Calculated properties

According to r²SCAN+rVV10, BaTe₃ in P4̄2₁m has a barium electric field gradient (Vzz) of -1.55 ×10²¹ V/m², an asymmetry parameter η of the Ba EFG tensor of 0.00, a modulus of the barium nuclear quadrupole coupling e²Qq/h of 8.83 MHz and a maximum barium nuclear quadrupole resonance (NQR) frequency of 4.41 MHz. According to r2SCAN, LiPdGeO₄ in Imma has a calculated lowest direct bandgap of 0.79 eV. According to r²SCAN+rVV10, C₁₂H₁₆OSi in P2₁ has an electron occupation of the 1s subshell per hydrogen atom of 0.6, a normalized first moment of the occupied H 1s projected density of states about the VBM of -5.06 eV, an electron occupation of the 3p subshell per silicon atom of 1.5, a normalized first moment of the occupied Si 3p projected density of states about the VBM of -2.99 eV, an electron occupation of the 2p subshell per carbon atom of 3.0 and a normalized first moment of the occupied C 2p projected density of states about the VBM of -4.55 eV. According to r²SCAN+rVV10, Ba₂US₆ in P4₂/nmc has a mean Bader charge on barium atoms of 1.50 e, a mean Bader charge on uranium atoms of 2.09 e and a mean Bader charge on sulfur atoms of -0.85 e. At the r²SCAN+rVV10 level, SrPtBr4 in I-4m2 shows an electron effective mass mn* (density of states) of 1.5 mₑ, a CB effective density of states at 300 K of 4.6e+19 cm⁻³, an energy of the next conduction band above the lowest one of 3.33 eV, a hole effective mass of 2.6 mₑ, a density of states effective mass of holes of 8.2 mₑ and an effective DOS Nv (T = 300 K) of 5.9e+20 cm⁻³. According to r2SCAN, Ta₆Ga₅ in P6₃/mmc has a heat of formation of -0.26 eV atom⁻¹. According to r2SCAN, Hf₆Zn₅Al in Immm has an ε2 at 3 eV excluding the intraband (Drude) term of 16 and an ε2 at 5 eV excluding the intraband (Drude) term of 6.3. As measured, C6H11N2O4P (C2221) has a volume of 9.71 Å³/atom (293 K, diffraction). According to r²SCAN+rVV10, C₆H₁₁N₂O₄P in C222₁ has a cell volume per atom of 8.9 Å³ per atom. According to r2SCAN, ScGe₂ in I4₁/amd has a maximum ρλ over the transport axes of 33.9 ×10⁻¹⁶ Ω m². According to r2SCAN, YScZn in P4/nmm has a minimum Sc–Zn interatomic distance of 2.77 angstrom and a minimum Y–Zn interatomic distance of 2.81 angstrom. At the r²SCAN shifted to the HSE06 gap level, Cu₂CdB₂O₆ in P2₁/c shows a principal refractive index at 589 nm (30° from a) of 1.72, a refractive index at 589 nm at 34° to the c axis of 1.94 and a refractive index nb at 589 nm of 1.98. At the r2SCAN level, Ruddlesden–Popper Sr3Ti2O7 in I4/mmm shows an effective mass of electrons of 0.67 mₑ. According to r2SCAN, Rh₆IrPd in P4/mmm has a cell volume per atom of 13.9 Å³ per atom. According to HSE06, C6H12N2O7P2 in P-1 has a calculated bandgap energy of 5.57 eV. According to HSE06, RaBe₂H₆ in C2/c has a calculated lowest direct bandgap of 3.48 eV, a calculated band-gap energy (incl. SOC) of 3.48 eV and a calculated direct band gap with SOC of 3.48 eV. At the r2SCAN level, GdYO2S in P3m1 shows an ab-plane hole mass of 0.88 mₑ and a hole eff. mass (c direction) of 5.6 mₑ. According to r2SCAN, Sr₂Pt₄Ga₃Ge in P4̄m2 has a cell volume per atom of 19.8 Å³ per atom. At the r²SCAN+rVV10 shifted to the HSE06 gap level, Y₅GaS₉ in P1̄ shows a photon energy at which the direct absorption coefficient reaches 1 μm⁻¹ of 3.29 eV, a calculated blueshift of the absorption onset from the bandgap of 0.47 eV, a photon energy at which the direct absorption coefficient reaches 10 μm⁻¹ of 3.75 eV, a direct-transition absorption coefficient α(589 nm) of 0.00 per μm and a η_max of an ideal 0.5 μm thick solar cell (direct transitions only) of 2.2 %. At the r²SCAN+U level, Sr3NiIr2O9 in P-3m1 shows a heat of formation of -1.96 eV atom⁻¹. At the r²SCAN+rVV10 level, PbCdGe₂Cl₈ in P1̄ shows a cell volume per atom of 27.5 Å³ per atom. According to HSE06, CrZrSnO₆ in P4₂nm has a calculated lowest direct bandgap of 2.32 eV and a calculated band-gap energy (incl. SOC) of 2.21 eV. According to r2SCAN, La₅Ni₂Zn in I4/mcm has a density of states at the Fermi level of 0.91 per eV per atom. According to r²SCAN+U, MgFeP₂O₇ in P1̄ has a stiffness coefficient c24 of 4.0 GPa, a stiffness coefficient c25 of 14.4 GPa, a stiffness coefficient c26 of 14.7 GPa, a stiffness coefficient c34 of 4.0 GPa, a stiffness coefficient c35 of 1.3 GPa and a stiffness coefficient c36 of -9.1 GPa. At the r²SCAN shifted to the HSE06 gap level, YRhZn₄ in F4̄3m shows a static refractive index n(0) of 4.96, an optical dielectric constant of 24.6, a real refractive index (589 nm) of 5.72, a photon energy at which the direct absorption coefficient reaches 1 μm⁻¹ of 1.13 eV, a calculated blueshift of the absorption onset from the bandgap of 0.65 eV and a photon energy at which the direct absorption coefficient reaches 10 μm⁻¹ of 1.33 eV.